Calculated properties

FePSe3 (P-1) / r²SCAN+rVV10 / volume: 22.2 Å^3/atom; vs experimental value: FePSe3 (R3): volume 22.43 Å³/atom (diffraction)
spinel MnYb2Se4, U: 5, valence: 3 / r²SCAN+U, with Yb³⁺ and U = 5 eV / r2SCAN+U band gap including 4f electrons: 0.00 eV
CoAsS (Pca21) / DFT (PBE) / calculated Eg^dir: 1.05 eV
V2Cs7I5Br6 (C2/m) / r²SCAN+U / volume: 46.3 Å^3/atom